ordered Al1.5In0.5PO5 (P1) by r²SCAN -> formation energy -2.7 eV per atom
InGaAl6As8 (Imm2) by PBEsol -> mass density 4.177 g/cc, mean distance to the closest neighbouring atom 2.467 Å, lattice parameter a 8.102 Å, b 8.108 Å, lattice parameter c 11.45 Å, average distance between Ga and its 4 nearest neighbours 2.466 Å
argutite (GeO2), (100) slab, 6.6 Å film by PBEsol -> ionization potential (IP) 8.5 eV
VOCl, 2D sheet by HSE06 -> largest on-site spin moment 1.863 μB
ordered Hf0.5Zr0.5NbO4 (I-42m) by r²SCAN (remark: doubtful: it includes the strain energy of another functional's geometry) -> formation energy -3.2 eV per atom
GaPN2O (Cm), (010) surface, 8.8 Å film by PBE0@PBE -> ionization potential (IP) 8.5 eV
NbWCSi (Pmm2), substitutional Ga impurity at the Si site (Ga_Si), 1 in 8 by PBE -> density of states within about 0.4 eV of the Fermi energy 0.437 states/eV per atom
ordered Sr0.5Ca0.5SnO3 (Fm-3m) by r²SCAN (remark: doubtful: it includes the strain energy of another functional's geometry) -> formation energy -2.4 eV per atom
ordered Si0.25Ge0.75 (R3m), (11-20) slab, 8.0 Å film, hydrogen-capped by HSE06@PBE -> conduction band minimum below the vacuum level 3.2 eV
In2TaVO8 (Amm2) by revPBE -> formation energy -2.1 eV per atom
MoSSe (Cm), neutral S vacancy (V_S) (site 1 of 3), 27-atom cell, from the pure elements by PBE+D3(BJ) -> defect formation energy 3.2 eV
wurtzite BeO by PBEsol -> theoretical band-gap energy 7.5 eV [experiment: band gap 10.6 eV (wurtzite)]
scheelite-type AgReO4, (001) slab, 8.7 Å film by PBE0@PBE -> ionization potential (IP) 8.9 eV
NaNiSe2 (C2/c) by PBE (remark: doubtful: it includes the strain energy of another functional's geometry) -> formation energy -0.5 eV per atom
GeSiCSn (R3m), (11-20) slab, 7.4 Å film by optB86b-vdW -> conduction band minimum below the vacuum level 4.5 eV
TiSiO4 (C2/m), (100) slab, 4.4 Å film by PBE -> ionization potential (IP) 6.0 eV